DFT results

Within r2SCAN, MgZnO2 [P3m1] (remark: doubtful: it includes the strain energy of another functional's geometry) is found to have an E_f of -2.3 eV per atom.

Measurements on unstrained TiO2 (P42/mnm) find a volume of 10.40 Å³/atom (diffraction). Within r2SCAN, rutile (titanium dioxide) (+0.5% isotropic strain within the (001) plane) is found to have a mean atomic volume of 10 A^3/atom.

A sheet of MoO3 (+1% uniaxial strain in its plane, at right angles to a shortest lattice vector) was studied in PBE, where its conduction band minimum below the vacuum level equals 6.5 eV.

KGe2Br5 [I4/mcm, no. 140] was studied in PBEsol, where its bulk modulus K equals 13 GPa.

Within LDA, a sheet of SnPbSSe (+0.75% biaxial strain in its plane) is found to have an average electron effective mass of 0.13 m_e.

Within PBE, yttrium scandium aluminum nitride (Y2ScAlN4) [R-3m, no. 166] (R3m configuration, 40% heteroatomic pairs) (remark: doubtful: it includes the strain energy of another functional's geometry) is found to have a relative energy vs. the R3m ordering with 20% heteroatomic pairs of -7.125 meV/atom.

Within r2SCAN, InGa2AlAs4 [R3m] is found to have an E_f of -0.5 eV per atom.

ordered Al0.75Ga0.25Bi [P-43m, no. 215] (+0.5% isotropic strain within the (001) plane) was studied in PBEsol, where its mean atomic volume equals 32 A^3/atom.

Within PET-MAD-S 1.6+D3(BJ) (machine-learned potential), bismuth sulfide (Bi2S3) [R-3m, no. 166] (+0.75% isotropic strain within the (0001) plane) is found to have a lowest zone-centre optic mode frequency (negative when imaginary) of 40.51 cm⁻¹.

yttrium lutetium oxide (YLuO3) [P3m1, no. 156] (-2% isotropic strain within the (0001) plane) was studied in r2SCAN, where its strain component in the direction normal to (0001) equals 2.233 %.

mercury gallium telluride (HgGaTe2) [R-3m, no. 166] was studied in PET-OMat-S (machine-learned potential), where its E_f equals -0.1 eV per atom.

Within PET-OMat-S (machine-learned potential), Co2Pt2SiGe [Pm, no. 6] is found to have a shear modulus (VRH average) of 48.33 GPa, an isotropic Young's modulus in the Voigt–Reuss–Hill (VRH) scheme of 133.3 GPa, a νH of 0.380, a polycrystalline longitudinal sound velocity of 4.425 km/s, a polycrystalline transverse sound velocity of 1.950 km/s and a Debye temperature from elastic constants of 276.9 K.

Within MACE-MPA-0+D3(BJ) (machine-learned potential), strontium lead zirconium oxide (SrPbZr2O6) [Pmm2, no. 25] is found to have a lowest zone-centre optic mode frequency (negative when imaginary) of 51.37 cm⁻¹.

zirconium carbide (ZrC) [P6_3/mmc, no. 194] was studied in r2SCAN, where its lowest zone-centre optic mode frequency (negative when imaginary) equals 206.6 cm⁻¹.

A sheet of PbZrBr6 (-1.5% biaxial strain in its plane) was studied in rSCAN, where its conduction band minimum below the vacuum level equals 4.3 eV.

Within PBE, platinum nickel silicide (Pt3NiSi4) [Pm, no. 6] (-1.5% isotropic strain within the (001) plane) is found to have a mean atomic volume of 14 A^3/atom.